AlLiO3V in C2/m; DFT-r2SCAN; energy of formation: -2.68 eV per atom
B6Hf8Rh5 in Pm-3m; DFT-r2SCAN; energy of formation: -0.23 eV per atom
CrF6LiMn in R3; DFT-r2SCAN; calculated least direct gap: 3.58 eV
PbZrO3 in R3c, compare: mixture; DFT-PBE; volume in PBE: 14.83 Å³ per atom; formation energy in PBE: -2.469 eV per atom [experiment: PbZrO3 (Pbam): volume 14.27 Å³/atom (100 K, diffraction)]